face-centered cubic Ir
functional: DFT (PBE)
bulk modulus B0: 351 GPa
experiment: bulk modulus 355 GPa

CoNi₃B₂ (Fmm2, No. 42), +2% [001] uniaxial strain
functional: r2SCAN meta-GGA
magnetization M: 0.26 μB/atom

HfNb₅CN₅ (P3m1, No. 156), 8 GPa
functional: r2SCAN meta-GGA
lattice parameter a: 3.125 Å
lattice constant c: 15.21 Å
calculated density: 9.360 g/cm3
mean nearest-neighbour distance: 2.182 Å

Ge₂SSe (R3̄m, No. 166)
functional: DFT (PBEsol)
lattice parameter a: 3.856 Å
lattice constant c: 18.86 Å
calculated density: 5.255 g/cm3
mean nearest-neighbour distance: 2.706 Å